formula	symmetry	theory	remark	atomic volume [Å^3/atom]	experiment
TlF	Pbcm	LDA	doubtful	19	volume 21.68 Å³/atom (diffraction)
Sc₄Pd₂Al	R3̄m, No. 166	r2SCAN	-	20	-
ordered Li₃AcAs₀.₅P₁.₅	Cm, No. 8	PBEsol	-	19	-
CaPbTe₂	P4/mmm, No. 123	PBEsol	-	33	-
SnPbGe₄Si₁₀	Amm2, No. 38	HSE06	-	22	-
AuAlS2	R-3m	PBEsol	-	19	-
bct silicon	I4/mmm, No. 139	GFN1-xTB (tight binding)	-	23	Si (Fd-3m): volume 20.02 Å³/atom (298 K, diffraction)
Nb₂Pd	Fmmm, No. 69	PBEsol	-	16	-
Co₂VSi₂	I4/mmm, No. 139	PET-OMat-S (machine-learned potential)	-	13	-
ScAlSe₂Te	Imm2, No. 44	SG4	-	25	-
Ag₄Sn	I4/m, No. 87	PET-MAD-S 1.6 (machine-learned potential)	-	19	-
SrMg₂O₃	Immm, No. 71	HSE06	-	12	-
PdPtNi4B2	Pm	PBEsol	-	10	-
LaPd₄Sn₂	P4₂/mnm, No. 136	PBEsol	-	19	-
sodium peroxide	P4₂/mnm, No. 136	r2SCAN	doubtful: it relaxed to a cell whose proportions differ from the given one's by over 8%	14	NaO (P-62m): volume 12.40 Å³/atom (diffraction)
FeAlGe	P4/nmm, No. 129	PET-OMat-S (machine-learned potential)	-	14	-